With DFT (r2SCAN), we obtain for Ni2Ta4N (No. 227) a bulk modulus of 260 GPa.
With DFT (r2SCAN), we obtain for Pt2Ba3O7 (No. 9) a bulk modulus of 81 GPa.
Calculations on Sn5Co2Pr4 (No. 12) with DFT (r2SCAN) yield a bulk modulus of 66 GPa.
Calculations on PdKP (No. 14) with DFT (r2SCAN) yield a bulk modulus of 31 GPa.
Calculations on PtSeS (No. 156) with r2SCAN+D4 yield a bulk modulus of 45 GPa.
With DFT (r2SCAN), we obtain for rocksalt yttrium phosphide a bulk modulus of 90 GPa.
With r2SCAN+rVV10, we obtain for NaRhO2 (P63/mmc) a bulk modulus of 140 GPa.
Calculations on SmAlO3 (samarium aluminate) (No. 62) with DFT (r2SCAN) yield a bulk modulus of 200 GPa. In experiments on it, the bulk modulus is 198 GPa (orthorhombic perovskite, Brillouin scattering).